## Fe$_3$Mn (space group Pm$\bar{3}$m)
PBEsol results
remark: doubtful
ΔH$_f$: 0.05 eV atom⁻¹

## Li3Ga2 (space group R-3m), (0001) surface, 18.4 Å film
WC results
remark: doubtful: it includes the strain energy of another functional's geometry
surface energy per unit area: 1.93 J m-2

## SnHfZrPb$_3$O$_9$ (space group Cm)
r2SCAN results
remark: doubtful: it includes the strain energy of another functional's geometry
mixing enthalpy with respect to Cm Pb$_3$ZrSn$_2$O$_9$ and Cm Pb$_3$ZrHf$_2$O$_9$: -4.479 meV/atom

## Sn$_3$HfS$_8$ (space group P1), neutral Sn monovacancy ($\mathrm{V_{Sn}}$) (site 2 of 3), cell size N$_{atoms}$ = 24
PBE+D3(BJ) results
remark: doubtful
total spin moment m$_s$ of the cell: 0.103 Bohr magnetons
maximum site-projected spin moment: 0.022 Bohr magnetons

## Sb$_2$MnFeO$_6$ (space group R3)
PBEsol results
remark: not the ground state
mean atomic volume: 11.9 Å^3/atom

## WS$_2$ (space group P6$_3$/mmc)
LDA results
mean atomic volume: 17.1 Å^3/atom
experimental value: volume = 17.68 Å³/atom (diffraction)

## Sb$_4$S$_3$SeTe$_2$, neutral Te monovacancy ($\mathrm{V_{Te}}$) (6-fold site) in a sheet, pure-element reservoirs, 20-atom supercell
PBEsol results
ΔE$_f$: 1.37 eV

## In$_3$Se$_2$S (space group Cm)
PBE+D3 results
directionally averaged hole effective mass (harmonic mean): 0.155 m0

## B2 CsCl, (110) slab, film thickness 14.1 Å
HSE06 results
calculated smallest valence-to-conduction band gap at the same k-point: 5.418 eV
experimental value: bulk CsCl (CsCl type, Pm-3m): band gap = 8.3 eV (mostly low-temperature values)

## 2H delafossite AlCuO$_2$, (11$\bar{2}$0) slab, film thickness 5.7 Å
MACE-MPA-0 (machine-learned potential) results
surface energy per unit area: 1.17 J m-2

## Nb$_2$S$_3$Se (space group P3m1)
PBE+D3(BJ) results
a: 3.332 Å
unit cell dimension c: 12.07 Å

## CaBr$_2$, slab model of the (001) surface, ~11 Å thick, outermost Ca replaced by Sr
PBE results
E$_{vac}$ − E$_{VBM}$: 6.01 eV

## MoTi$_3$N$_2$ (space group Imm2)
PET-OMat-S (machine-learned potential) results
mean atomic volume: 12.5 Å^3/atom

## Zn$_3$MgGe$_4$O$_{12}$ (space group C2)
SevenNet-l3i5 (machine-learned potential) results
ΔH$_f$: -1.70 eV atom⁻¹

## Hf2SSeTe2 (space group P3m1, no. 156)
PBE+D3(BJ) results
electronic DOS in a window of about ±0.4 eV centered on the Fermi energy: 0.223 states/eV per atom

## Sn$_3$TiSe$_8$ (space group P$\bar{3}$m1), In on the Sn site ($\mathrm{In_{Sn}}$) (site 2 of 2), site fraction 1/9
PBE results
remark: doubtful: it includes the strain energy of another functional's geometry
ΔE$_{sub}$: 0.51 eV

## CsRbI2 (space group R-3m), (11-20) surface, 13.5 Å film
PBE results
electron affinity: 1.78 eV

## TaSTe (space group P-6m2), N substituting for S, 25% N
PBE+D3(BJ) results
electronic DOS in a window of about ±0.4 eV centered on the Fermi energy: 0.684 states/eV per atom

## InTaO4 (space group Cmcm)
PBE results
density: 6.433 g/cm3
average nearest-neighbor distance: 1.906 Å
a: 6.064 Å
unit-cell edge length b: 9.018 Å
unit cell dimension c: 6.793 Å
average distance from Ta to its 4 nearest neighbors: 1.872 Å

## Zn$_2$BeMgS$_4$ (space group R3m), neutral S monovacancy ($\mathrm{V_{S}}$) (next to 3 Be and 1 Mg), cell size N$_{atoms}$ = 32
PBEsol+D3 results
calculated largest energy gap near the Fermi level: 0.943 eV
calculated energy of the lowest unoccupied state relative to the highest occupied state: 0.943 eV

## Zr$_2$CN (space group P4/mmm), neutral N monovacancy ($\mathrm{V_{N}}$), cell size N$_{atoms}$ = 32
PBEsol results
electronic DOS in a window of about ±0.4 eV centered on the Fermi energy: 0.247 states/eV per atom

## Al$_2$CuNi (space group P4/mmm)
WC results
remark: doubtful: it includes the strain energy of another functional's geometry
ΔH$_f$: -0.46 eV atom⁻¹

## Janus SnSSe (space group P3m1), isolated sheet, number of layers: 2
PBEsol+D3 results
remark: doubtful
E$_{vac}$ − E$_{VBM}$: 6.65 eV

## SrMgScCd (space group P4mm), (110) surface, 10.4 Å film
PW91 results
WF: 3.21 eV